DFT results

DFT-HSE06 run on intermetallic NdPdGa6 [P4/mmm, #123] finished: density of states within about 0.2 eV of the Fermi level = 0.502 states/eV per atom, spin polarisation near the Fermi level = 48.57 %, largest spin moment on one atom = 3.499 μB
DFT-PBEsol run on Ba4Ra2As3I3 [P-1] (remark: doubtful) finished: mean electron effective mass = 0.43 m_e
OFR2 run on tin indium telluride (SnIn4Te7) [P-3m1, #164] finished: theoretical band gap = 0.00 eV
rVV10 run on AgBrCl [P21/m, #11] finished: lowest optical phonon at the zone centre (negative if imaginary) = 29.84 cm⁻¹
DFT-r2SCAN run on yttrium scandium indium nitride (YScIn2N4) [I4/mmm, #139], external pressure of 16 GPa finished: volume = 12.0 Å³/atom
SCAN run on Hf2S [P63/mmc], +1.2% uniaxial strain along [11-20] (remark: doubtful) finished: density of states within about 0.2 eV of the Fermi level = 0.421 states/eV per atom
DFT-PBEsol run on sodium cadmium selenide (Na2CdSe2) [P3m1, #156] finished: volume = 24.6 Å³/atom
MACE-MPA-0 (machine-learned potential) run on sodium manganese antimonide (NaMnSb) [P4/nmm, #129], -1.5% strain applied along the [100] axis finished: highest zone-centre vibration of the computed cell = 182.9 cm⁻¹, energy relative to the unstrained cell = 0.697 meV/atom, uniaxial stress, positive in tension = -0.560 GPa
SevenNet-0 (machine-learned potential) run on intermetallic LaNb2Ru3 [P4/mmm, #123], (100)-plane biaxial strain: +1.6% (remark: without LO-TO splitting) finished: highest zone-center phonon frequency = 196 cm-1
TPSSh run on lead cadmium tin selenide (Pb2CdSnSe4) [R-3m, #166] finished: theoretical band gap = 0.59 eV
DFT-r2SCAN run on Ta2Li [P21/m], on the lattice of Ta2Cu finished: mean distance to the nearest neighbour = 2.687 Å, mean distance from the Li site to its 12 nearest neighbours = 2.846 Å
PET-OMAD-S (machine-learned potential) run on Sn7S2Se2Te3 [C2/m] finished: volume = 27.5 Å³/atom
DFT-PBEsol run on MnWV4 [F-43m] finished: net magnetic moment = 0.28 μB/atom
DD-RSH-CAM+SOC run on beryllium cadmium telluride (BeCd3Te4) [P3m1, #156] finished: theoretical smallest direct gap = 1.818 eV
DSH run on cadmium mercury zinc telluride (CdHgZn2Te4) [P3m1, #156] finished: theoretical band gap = 1.39 eV
DD-r2SCANH run on LaGeNO2 [Imma, #74] finished: theoretical band gap = 2.59 eV
DFT (LDA) run on ScAuO2 [R-3m] finished: volume = 13.1 Å³/atom
HSE12 run on intermetallic Mg2ScCu3 [P4/mmm, #123] (remark: without LO-TO splitting) finished: highest zone-center phonon frequency = 263 cm-1
DFT-PBEsol run on CuAlSTe [Cc, #9], (001)-plane biaxial strain: +2% finished: volume = 22.3 Å³/atom
r2SCAN+SOC run on mercury thallium lead bromide (HgTl2PbBr4) [C2/m, #12] finished: formation energy = -0.89 eV/atom
DFT-r2SCAN run on silver silicide (Ag3Si) [P63/mmc, #194] finished: density of states within about 0.2 eV of the Fermi level = 0.269 states/eV per atom
DFT-r2SCAN run on AlB2-type ScB2 [P6/mmm] finished: density of states within about 0.2 eV of the Fermi level = 0.281 states/eV per atom, mean Fermi velocity = 6.316 10⁵ m/s
EAM (force field) run on intermetallic NiAgAl2 [R3m, #160] finished: bulk modulus = 107 GPa
DFT-HSE06 run on gold carbide (Au2C) [P63/mmc, #194] finished: formation energy = 1.59 eV/atom
HSEsol+SOC run on intermetallic YRu [Pm-3m, #221] finished: density of states within about 0.2 eV of the Fermi level = 0.474 states/eV per atom, mean Fermi velocity = 9.238 10⁵ m/s, shear modulus (Hill average) = 57.62 GPa, Young's modulus (Hill average) = 150.5 GPa, elastic constant C11 = 241.4 GPa, elastic constant C12 = 73.56 GPa
DFT-HSE06 run on CoPS [Pmn21, #31] finished: theoretical band gap = 1.17 eV; vs experimental value: CoPS (pyrite-type derivative, tetragonal): band gap = 0.4 eV (298 K)
AM05 run on zinc-blende InN, (001)-plane biaxial strain: +1.6% (remark: without LO-TO splitting) finished: highest zone-center phonon frequency = 439 cm-1; vs experimental value: InN (F-43m): highest zone-centre phonon = 457 cm⁻¹ (film, Raman scattering)
DFT-r2SCAN run on Ti5Nb [P-62m] finished: formation energy = 0.06 eV/atom
EAM (force field) run on α-Zr [P63/mmc, #194], shear strain of +4.5% between the [11-20] and [0001] directions finished: energy relative to the unstrained cell = 7.004 meV/atom, shear stress = 2.090 GPa
DFT-PBEsol run on Ti2GaN MAX phase, at the lattice parameters of Ti2AlN finished: resistivity from phonons at 300 K (in the basal plane) = 20.06 μΩ cm, resistivity from phonons at 300 K (along c) = 21.94 μΩ cm, electron-phonon coupling constant λ = 0.239, electrons' mean free path at 300 K = 8.656 nm
r2SCAN+rVV10+SOC run on PbSnSSe [P2/m, #10], (010)-plane biaxial strain: -1.6% finished: volume = 25.8 Å³/atom
DFT-r2SCAN run on rubidium sodium bismuth bromide (RbNa2BiBr6) [R3, #146] finished: hole mass (harmonic mean over directions) = 2.943 m_e